Simulation summary

Q: What does r2SCAN+rVV10 give for Nb3WSe8 (space group Cm)?
A: The volume is 21.9 A^3/atom.

Task: estimate the r2SCAN+rVV10 result for RaSnO3 (space group P63/mmc).
Answer: volume 15.5 A^3/atom

Q: What does r2SCAN+rVV10 give for Nb3 S6 Ti1 (space group Pmma)?
A: The volume is 17.9 A^3/atom.

Q: What does r2SCAN give for Au1 Co1 Ru1 (space group P3m1)?
A: The volume is 14.2 A^3/atom.

When PbTiO3 (P4mm) is measured, the volume is 12.68 Å³/atom (298 K, diffraction).
Task: estimate the r2SCAN result for PbTiO<sub>3</sub> (lead(II) titanate) (space group R-3).
Answer: volume 16.4 A^3/atom

Task: estimate the r2SCAN+U+rVV10 result for Mn2 O5 Te1 (space group P-1).
Answer: volume 13.1 A^3/atom

Task: estimate the r2SCAN result for H2 O6 S1 Ti1 (space group P2<sub>1</sub>/c).
Answer: volume 12.2 A^3/atom

Task: estimate the r2SCAN+rVV10 result for Hf1 Ta3 (space group Fm-3m).
Answer: volume 18.7 A^3/atom

Task: estimate the SCAN result for Ac1 Ba1 N1 O3 Si1 (space group Pnma).
Answer: volume 15.3 A^3/atom

Task: estimate the HSEsol result for chalcopyrite CuGaTe2 (space group I-42d).
Answer: volume 26.7 A^3/atom

Q: What does r2SCAN+D4 give for Li14Pt5B10C10 (space group P-3m1) (no spin)?
A: The volume is 9.1 A^3/atom.

Task: estimate the r2SCAN result for Cr12 Cs1 Nb16 Sb2 Si6 V9 (space group P-6m2).
Answer: volume 16.1 A^3/atom

Q: What does r2SCAN give for CsLuSi4Te10 (space group I-4)?
A: The volume is 48.4 A^3/atom.

Q: What does r2SCAN+rVV10 give for Sc6Ge7Br14Cl18 (space group P3)?
A: The volume is 29.0 A^3/atom.

Q: What does r2SCAN give for Cu1 Ga1 La1 O5 Sr1 (space group Cm)?
A: The volume is 13.6 A^3/atom.

Q: What does r2SCAN give for Rh1 Sr1 (space group Cmcm)?
A: The volume is 27.6 A^3/atom.

In experiments on PbO (P4/nmm), the volume is 19.64 Å³/atom (2 K, diffraction).
Task: estimate the HSE06 result for PbO (plumbous oxide) (space group Imma).
Answer: volume 22.6 A^3/atom

Task: estimate the r2SCAN result for S1 Sc2 Se1 (space group R3m).
Answer: volume 19.0 A^3/atom

Q: What does r2SCAN give for RbKHf6Ti9C12O6 (space group P312)?
A: The volume is 12.3 A^3/atom.

Q: What does r2SCAN+D4 give for PrSiC6 (space group P6/mmm)?
A: The volume is 12.0 A^3/atom.

Q: What does r2SCAN+rVV10 give for Bi3 Cl4 Mo1 Nb1 O8 (space group P2<sub>1</sub>/m)?
A: The volume is 17.1 A^3/atom.

Q: What does r2SCAN give for Al18 Ge1 Mg1 Mo9 Zn7 (space group P1)?
A: The volume is 14.8 A^3/atom.

Experimentally, Hf1 S5 Y2 (Pnma) has a volume of 19.96 Å³/atom (diffraction).
Task: estimate the r2SCAN+rVV10 result for Hf1 S5 Y2 (space group Pnma).
Answer: volume 20.0 A^3/atom

Task: estimate the r2SCAN result for Co4 Mn4 Rh4 Sb3 Sn1 (space group Cmmm).
Answer: volume 14.6 A^3/atom